Task: estimate the HSE06 result for ordered Cd0.75Hg0.25S0.5Se0.5 (space group R3m, no. 160) (biaxially strained by -0.8% in the (11-20) plane).
Answer: volume per atom 27.1 A^3/atom

Q: What does SevenNet-0 (machine-learned potential) give for O6PbSrTi2 (space group P4/mmm, no. 123)?
A: The volume per atom is 12.4 A^3/atom.

Q: What does rev-vdW-DF2 give for HfVSnS6 (space group Cm)?
A: The volume per atom is 20.8 A^3/atom.

Task: estimate the MACE-MPA-0 (machine-learned potential) result for Cd2HgS2Te (space group Imm2, no. 44).
Answer: volume per atom 29.6 A^3/atom

Q: What does PBEsol give for Ir10TaTi (space group Pmmm, no. 47)?
A: The volume per atom is 14.3 A^3/atom.

Task: estimate the MS-B86bl result for RbCuGaF6 (space group P312).
Answer: volume per atom 17.3 A^3/atom

Q: What does r2SCAN give for ordered Ge2.5Si0.5C2 (space group Imm2, no. 44) (at 3 GPa)?
A: The volume per atom is 13.5 A^3/atom.

Task: estimate the AM05 result for Ge2Si (space group I4/mmm, no. 139) (initial space group I4/mmm).
Answer: volume per atom 18.9 A^3/atom

Q: What does CHGNet 0.3.0 (machine-learned potential) give for Ge2Mn (space group I4/mcm, no. 140)?
A: The volume per atom is 14.5 A^3/atom.

Q: What does r²SCAN+rVV10 give for Pt2Se8SnZr (space group C2/m, no. 12)?
A: The volume per atom is 24.2 A^3/atom.

Task: estimate the PET-OMat-S+D3(BJ) (machine-learned potential) result for C12H10Cl2HgN2O4 (space group P-1, no. 2).
Answer: volume per atom 11.3 A^3/atom
Experiment gives C12H10Cl2HgN2O4 (P-1) a volume of 11.63 Å³/atom (298 K, diffraction).

Q: What does PET-OMat-S (machine-learned potential) give for Ni7W (space group Fm-3m, no. 225)?
A: The volume per atom is 11.4 A^3/atom.

Q: What does PET-MAD-S 1.6 (machine-learned potential) give for Cu2HgSnTe4 (space group I-4, no. 82)?
A: The volume per atom is 30.4 A^3/atom.

Q: What does PBEsol give for AgAs2Te2Y3 (space group P-4m2, no. 115) (remark: doubtful: it relaxed to a cell whose proportions differ from the given one's by over 8%)?
A: The volume per atom is 29.5 A^3/atom.

Task: estimate the rVV10 result for Ge20H46N2O2Zn2 (space group P-1, no. 2).
Answer: volume per atom 14.0 A^3/atom

Task: estimate the r²SCAN+D3(BJ) result for ordered WS1.5Te0.25Se0.25 (space group P1, no. 1).
Answer: volume per atom 19.3 A^3/atom

Task: estimate the HSE06 result for Rb3SeTaTe3 (space group Cm, no. 8) (ordered, space group Cm, 53% unlike pairs).
Answer: volume per atom 42.9 A^3/atom

Task: estimate the TPSS result for CsAuS2 (space group Cmcm).
Answer: volume per atom 39.4 A^3/atom

Task: estimate the r2SCAN result for ReMoP2 (space group P63/mmc).
Answer: volume per atom 14.2 A^3/atom

Task: estimate the r2SCAN result for GaLuO3 (space group P6_3/mmc, no. 194).
Answer: volume per atom 12.0 A^3/atom

Task: estimate the PBEsol result for Cd5S2Te4Zn (space group Cm, no. 8) (biaxially strained by -1.5% in the (001) plane).
Answer: volume per atom 29.2 A^3/atom

Q: What does N12 give for Ge6SiC (space group P3m1) (-3.6% biaxial strain in the (0001) plane)?
A: The volume per atom is 18.4 A^3/atom.

Q: What does PBEsol give for Hf6PtAl2 (space group P-62m) (+1.6% uniaxial strain along [1-100])?
A: The volume per atom is 19.8 A^3/atom.

Task: estimate the EAM (force field) result for NiPt (space group Pmmn, no. 59).
Answer: volume per atom 12.7 A^3/atom

Task: estimate the GFN1-xTB (tight binding) result for InAl3P4 (space group Amm2).
Answer: volume per atom 22.7 A^3/atom

Task: estimate the HSE06+D3 result for F3PS (space group Pmn2_1, no. 31) (at 6 GPa).
Answer: volume per atom 14.4 A^3/atom

Q: What does HSE06 give for Bi2O2Te (space group I4/mmm, no. 139)?
A: The volume per atom is 20.0 A^3/atom.

Q: What does PET-MAD-S 1.6 (machine-learned potential) give for ordered Mg0.25Cd0.75Se0.25Te0.75 (space group Amm2, no. 38)?
A: The volume per atom is 33.2 A^3/atom.

Task: estimate the SCAN+rVV10 result for rhombohedral Sb2Te3 (space group R-3m, no. 166).
Answer: volume per atom 32.3 A^3/atom
As measured, it has a volume of 31.24 Å³/atom (diffraction).

Task: estimate the MACE-MPA-0 (machine-learned potential) result for Sr2NiCuAs2 (space group P-6m2).
Answer: volume per atom 22.2 A^3/atom

Q: What does HSE06 give for ordered Cs2CaCl2I0.5Br1.5 (space group Amm2, no. 38) (-1% uniaxial deformation along [010])?
A: The volume per atom is 39.3 A^3/atom.

Task: estimate the PET-OMat-S (machine-learned potential) result for tetragonal InTe2Tl (space group I4/mcm, no. 140) (biaxially strained by -2% in the (100) plane).
Answer: volume per atom 34.1 A^3/atom
When unstrained InTe2Tl (I4/mcm) is measured, the volume is 32.28 Å³/atom (diffraction).